ZnInAsSe in Pmn2$_{1}$ / derived from HSE06, and from the study of doping limits (r2SCAN+rVV10, against HSE06's band edges) / energy difference between the n-type and p-type doping limits: 1.29 eV
Ce$_{7}$O$_{12}$ in R$\bar{3}$ / r2SCAN meta-GGA / formation energy from the elements: -3.75 eV per atom
Fe$_{6}$GaAl$_{5}$ in Cmmm / r2SCAN meta-GGA / ρ: 5.84 g/cm³ / formation energy with respect to competing phases: 0 meV per atom / cohesive energy per atom: 4.30 eV per atom / DOS at the Fermi level: 0.22 per eV per atom
Zr$_{7}$TaC$_{8}$ in Fm$\bar{3}$m / r2SCAN meta-GGA / surface energy of the most stable facet and termination: 1.65 J/m^2 / electron work function for the energetically most favorable surface orientation and termination: 3.79 eV
Ni$_{4}$Si$_{5}$ in P6$_{3}$/mmc, (10$\bar{1}$2) surface, without spin polarization / r2SCAN meta-GGA / specific surface energy: 1.59 J/m^2
YIrCu in Pnma, (001) surface / r2SCAN+rVV10 / specific surface energy: 1.86 J/m^2
Mn$_{5}$Co$_{2}$ in R$\bar{3}$m, (0001) surface / r2SCAN meta-GGA / r²SCAN adsorption energy of O: -1.34 eV
calcite-type gallium borate in R$\bar{3}$c, (10$\bar{1}$4) surface / DFT (PBEsol) / ionization energy: 7.49 eV
Ag4In3 in I4/mmm, (110) surface / RPBE (remark: relaxed again to a volume 9% larger than its try's) / OH adsorption energy (RPBE): 0.36 eV
magnesium chromate in C2/m / r2SCAN meta-GGA / formation energy from the elements: -2.26 eV per atom; vs experimental value: MgCrO4 (phase not stated): formation enthalpy -318.3 kcal/mol
BaLaO in P4/nmm / r2SCAN meta-GGA / volume: 39.2 Å^3/atom
PrNiSb in P63/mmc, (10-13) surface, no spin / r2SCAN meta-GGA / work function: 2.90 eV
Mn$_{3}$Ge in Cmcm / r2SCAN meta-GGA / incompressibility: 74 GPa; vs experimental value: Mn3Ge (hexagonal, P63/mmc): bulk modulus 66 GPa (resonant ultrasound spectroscopy)
BaY2O4 in Pnma, (001) surface / DD-RSH-CAM, as a correction to r2SCAN+rVV10 / IP (DD-RSH-CAM): 6.58 eV / electron affinity χ calculated with DD-RSH-CAM: 0.43 eV
MnGe$_{2}$I$_{6}$ in P$\bar{3}$1m / r2SCAN+U+rVV10 / formation energy from the elements: -0.49 eV per atom
Zr3TaN4 in P-6m2, neutral N vacancy, N-rich / r2SCAN meta-GGA / formation energy: 2.09 eV
TiNbN2 in P63/mmc, (10-13) surface / r2SCAN meta-GGA / specific surface energy: 1.92 J/m^2
CrPt$_{2}$ in Cmmm / r2SCAN meta-GGA / shear elastic modulus: 108 GPa / Young's modulus of elasticity: 279 GPa
Zr$_{6}$GaC$_{4}$ in Cmcm, (001) surface / the study of adsorption in BEEF-vdW (on RPBE's structures) / σ$_{BEEF}$-vdW(ΔE$_{ads}$(H)): 0.11 eV
LiTi$_{2}$O$_{4}$ in P$\bar{1}$ / r2SCAN+U / calculated energy gap: 0.41 eV
Ag$_{2}$HgGeTe$_{2}$Se$_{2}$ in C2, antisite tellurium on the silver sublattice (Te$_\text{Ag}$) / a hydrogen-like model (on r2SCAN+rVV10's band mass) (remark: a hydrogen-like estimate) / DD-RSH-CAM donor transition level below the conduction band minimum: 0.01 eV / deepest defect level from the nearest band edge (DD-RSH-CAM): 0.01 eV
Hf4ZrN4 in I4/m / r2SCAN meta-GGA / volume: 13.0 Å^3/atom
Zr$_{2}$Be$_{2}$Pb in Cmmm, (010) surface / r2SCAN meta-GGA / work function: 4.73 eV
AlHf$_{3}$N$_{4}$ in Pm$\bar{3}$m, (110) surface / r2SCAN+rVV10 / work function: 2.60 eV
MgZr$_{3}$Zn$_{4}$ in I4/mmm / r2SCAN meta-GGA / Wulff shape elongation: 1 / Wulff shape flatness: 1.04 / weighted surface energy γ̄ (Wulff shape): 1.67 J/m^2 / formation energy E$_{f}$ of 5 nm NPs: -0.058 eV per atom / sphericity Ψ of the equilibrium particle shape: 0.97
Hf$_{3}$Nb$_{2}$Ga$_{3}$ in P6$_{3}$/mcm, (10$\bar{1}$1) surface / r2SCAN meta-GGA / work function: 3.73 eV
ScNi$_{3}$B$_{2}$ in Imma / r2SCAN meta-GGA / shear elastic modulus: 122 GPa / Young's modulus of elasticity: 310 GPa
NdLuO3 in Pnma / r2SCAN+rVV10 / ρ: 8.65 g/cm³ / formation energy with respect to competing phases: -5 meV per atom
HfCoSi in Pnma, (201) surface / r2SCAN meta-GGA / work function: 4.01 eV
Zn7Hf8SbF48 in P-1 / PBE0 / volume: 16.2 Å^3/atom
GdSc$_{2}$N$_{3}$ in P$\bar{3}$m1 / r2SCAN meta-GGA / shear elastic modulus: 139 GPa / Young's modulus of elasticity: 335 GPa
KMgAs in P4/nmm / r2SCAN meta-GGA / formation energy from the elements: -0.86 eV per atom